Calculated properties

## TaWMo2S8 [Imm2], +1.2% biaxial strain in the (010) plane
PBE+D3(BJ) results
atomic volume: 18 A^3/atom

## Sc3In2Al3N8 [Cm], Cm order with 67% unlike pairs
GGA-PBEsol results
atomic volume: 11 A^3/atom

## L12 Pt3Zn
MACE-MPA-0 (machine-learned potential) results
atomic volume: 15 A^3/atom
expt.: volume 14.75 Å³/atom (diffraction)

## AuAgSn8 [C222]
GGA-PBEsol results
atomic volume: 25 A^3/atom

## KCO2 [C2/m]
GGA-PBEsol results
atomic volume: 15 A^3/atom
expt.: KCO2 (Pbam): volume 14.35 Å³/atom (diffraction)

## GdN [Fm-3m], -3% biaxial strain in the (001) plane
PET-OMat-S (machine-learned potential) results
atomic volume: 15 A^3/atom
expt.: unstrained GdN (Fm-3m): volume 15.62 Å³/atom (diffraction)

## La2WMoN6 [Pmm2], at 2.5 GPa
SevenNet-0 (machine-learned potential) results
atomic volume: 14 A^3/atom

## SiO2 [P6222], +3% biaxial strain in the (10-10) plane
non-SCC DFTB (tight binding) results
atomic volume: 13 A^3/atom
expt.: unstrained SiO2 (P6222): volume 13.23 Å³/atom (diffraction)

## theta-Al2O3 [C2/m], +4.5% uniaxial strain along [010]
PET-OMAD-S+D3(BJ) (machine-learned potential) results
atomic volume: 10 A^3/atom
expt.: unstrained Al2O3 (C2/m): volume 9.37 Å³/atom (diffraction)

## ordered Ge0.25Si0.75O2 [Immm], -1.5% uniaxial strain along [010]
PET-OMat-S (machine-learned potential) results
atomic volume: 8 A^3/atom

## Li2CuSb [F-43m], -1% biaxial strain in the (001) plane
PET-MAD-S 1.6+D3(BJ) (machine-learned potential) results
atomic volume: 15 A^3/atom

## ordered SnS1.5Se0.5 [P3m1], -1% biaxial strain in the (0001) plane
PET-MAD-S 1.6+D3(BJ) (machine-learned potential) results
atomic volume: 23 A^3/atom